Task: estimate the hybrid DFT (HSE06) result for cubic GeTe (Fm-3m) (remark: doubtful: the step to a band edge, which was taken from another method's bands, may not hold here).
Answer: theoretical band-gap energy 0.34 eV
As measured, GeTe (amorphous) has an optical gap of 0.5 eV (300 K, photon energy where absorption coefficient is 100 cm-1, optical absorption).

Task: estimate the DFT-PBEsol result for tetragonal NbRu.
Answer: atomic volume 15.5 Å3/atom
When it is measured, the volume is 15.21 Å³/atom (diffraction).

Q: What does DFT-PBE give for the strontium calcium fluoride SrCa2F6 (I4/mmm) ((001)-plane biaxial strain: +2%)?
A: The lowest optical phonon frequency at Γ (imaginary shown as negative) is 82.67 cm⁻¹, the mean high-frequency relative permittivity is 2.235, the directionally averaged long-wavelength refractive index is 1.495 and the birefringence (ne − no) is -0.009.

Q: What does DFT-PBEsol give for Li2MnF6 (Cmmm)?
A: The largest on-site spin moment is 2.646 μ_B and the relative energy vs. P42/mnm ordering is 98.98 meV/atom.

Task: estimate the EAM (force field) result for B2 CoFe.
Answer: atomic volume 11.4 Å3/atom
When it is measured, the volume is 11.66 Å³/atom (diffraction).

Task: estimate the DFT-PBE result for MgCdSTe (P3m1).
Answer: atomic volume 29.6 Å3/atom

Task: estimate the DFT-PBE result for the yttrium scandium gallium nitride YSc2GaN4 (R3m).
Answer: mh* (harmonic average over directions) 0.637 m0

Task: estimate the rev-vdW-DF2 result for brucite MgH2O2 (P-3m1).
Answer: K0 55 GPa
Experimentally, MgH2O2 (P-3m1) has a bulk modulus of 41.5 GPa (brucite, 298 K).

Q: What does GW (G0W0@PBE) give for BN (P-6m2) (under biaxial strain of -2.4% in the (0001) plane, other dimensions fixed)?
A: The theoretical band-gap energy is 6.14 eV.
In the lab, unstrained BN (P-6m2) shows an optical gap of 6.04 eV (deep-UV cryogenic micro-photoluminescence of the exciton).

Task: estimate the DFT (r2SCAN) result for IrPt5GeSi5 (Pm) (remark: doubtful: it includes the strain energy of another functional's geometry).
Answer: formation energy -0.58 eV per atom

Task: estimate the SevenNet-0 (machine-learned potential) result for Rh2O3(II)-type In2O3.
Answer: atomic volume 12.9 Å3/atom
Measurements on In2O3 (R-3c) find a volume of 12.61 Å³/atom (diffraction).

Task: estimate the DFT-PBEsol result for intermetallic Ru4Ir3 (P3m1) (at a pressure of 6 GPa).
Answer: volumetric strain -1.559 %